Simulation summary

formula  space group  measured  theory  remark  result
Na<sub>2</sub>Fe<sub>3</sub>F<sub>8</sub>  R-3m  -  r²SCAN+U  the magnetic order is undecided  net magnetic moment μ 0.92 μB per atom
Ba<sub>2</sub>NiSbO<sub>6</sub>  R-3m  -  r²SCAN+U  -  E<sub>form</sub> -2.23 eV atom⁻¹
Dy<sub>2</sub>RuGa<sub>6</sub>  Fm-3m  -  rev-vdW-DF2  4f levels left out  calculated band gap 0.00 eV
(C<sub>4</sub>H<sub>6</sub>O<sub>4</sub>)(HCl)<sub>2</sub>  P-1  -  r²SCAN+D4  -  V/N 11.2 Å³/atom
Ba<sub>2</sub>Sc<sub>2</sub>O<sub>5</sub>  P4/mmm  -  r2SCAN meta-GGA  -  net magnetic moment μ 0.00 μB per atom
Dy3MgRh3  R-3  -  GGA-PBE  -  crystallographic density D<sub>x</sub> 9.68 g/cm³; density of states at the Fermi energy 0.41 per eV per atom
NbVF6  I4/mmm  -  r²SCAN+U+rVV10  -  maximum on-site magnetic moment 2.17 μ_B; saturation magnetisation μ_0M_s 0.00 T; energetic preference for ferromagnetism over the lowest-lying alternative ordering -30 meV per magnetic atom
scheelite-type yttrium orthoarsenate  -  -  r2SCAN meta-GGA  -  elastic shear modulus 77 GPa; modulus of elasticity in tension 198 GPa
stannic iodide  P-43m  SnI4 (Pa-3): optical gap = 2.6 eV (film, UV-vis absorption)  r²SCAN+rVV10  -  calculated band gap 1.11 eV
CaLuNi<sub>3</sub>Si<sub>5</sub>  Ima2  -  GGA-PBE  -  E<sub>form</sub> -0.67 eV atom⁻¹
Co<sub>2</sub>VO<sub>6</sub>  P4<sub>2</sub>/mnm  -  r2SCAN meta-GGA  -  crystallographic density D<sub>x</sub> 5.48 g/cm³; decomposition energy (negative if stable) 40 meV atom⁻¹; cohesive energy per atom 5.12 eV atom⁻¹; density of states at the Fermi energy 0.20 per eV per atom
Li<sub>3</sub>ScO<sub>3</sub>  Pm-3m  -  r2SCAN meta-GGA  -  crystallographic density D<sub>x</sub> 2.61 g/cm³; decomposition energy (negative if stable) 84 meV atom⁻¹; cohesive energy per atom 5.09 eV atom⁻¹